Simulation summary

Crystal	Space group	System	Method	Remark	Result	lab value
Ag₂Te₃	Immm	-	PET-OMAD-S (machine-learned potential)	-	lowest optical phonon at the zone centre (negative if imaginary) 17.30 cm⁻¹	-
Hf₃ZrTi₂N₆	P4/mmm	neutral N vacancy (V_N) (next to 2 Hf and 4 Ti), 48 atoms per supercell, pure elements as reference	HSE06	doubtful: it includes the strain energy of another functional's geometry	formation energy 2.7 eV	-
ScSCl	Pmmn	freestanding sheet, thickness of 3 layers	HSE06+D3	-	electron affinity 4.2 eV	-
AgCuIn₂S₄	I-42m	-	r2SCAN	-	theoretical smallest direct gap 0.314 eV	-
UCu₂P₂O₁₀	C2/m	-	r²SCANh	doubtful	theoretical widest gap near the Fermi level 3.042 eV	-
Ba₂IrGaN	P4/mmm	O dopant on a N site (O_N), 25% O doping	PBEsol	-	density of states within about 0.4 eV of the Fermi level 0.585 states/eV per atom	-
WOs₂Ga	P4/mmm	-	LDA	-	theoretical band gap 0.0 eV	-
L10 VRh	-	-	MACE-MPA-0 (machine-learned potential)	-	volume 14 Å³/atom	volume = 13.58 Å³/atom (diffraction)
Sc2HfZr3Zn6	I4mm	-	r²SCAN+SOC	-	density of states within about 0.4 eV of the Fermi level 0.651 states/eV per atom	-
(100)-oriented AuAg₂In surface	I-4m2	6.3 Å slab	HSE06	-	theoretical band gap 0.0 eV	-
(11-20)-oriented Ti₄CrAlN₂ surface	P-6m2	4.4 Å slab	PBEsol	-	work function 3.6 eV	-
Sn₄Si₃Ge₅	Cm	Ga dopant on a Sn site (Ga_Sn) (site 2 of 4), 6.25% Ga doping	PBEsol	-	density of states within about 0.4 eV of the Fermi level 0.117 states/eV per atom	-
Mg4PtPdGe2	-	(11-20) film, about 9 Å thick	AM05	-	density of states within about 0.2 eV of the Fermi level 0.224 states/eV per atom	-
Nb₂Co₅Ir	I4/mmm	-	r2SCAN	-	formation energy -0.1 eV/atom	-
Hf₂S₃Se	P3m1	-	r²SCAN+D3(BJ)	-	lattice constant a 3.660 Å; lattice constant c 23.85 Å	-
Ba₂Ir₃O₉	I23	-	r²SCAN+D3(BJ)	-	density of states within about 0.4 eV of the Fermi level 0.516 states/eV per atom	-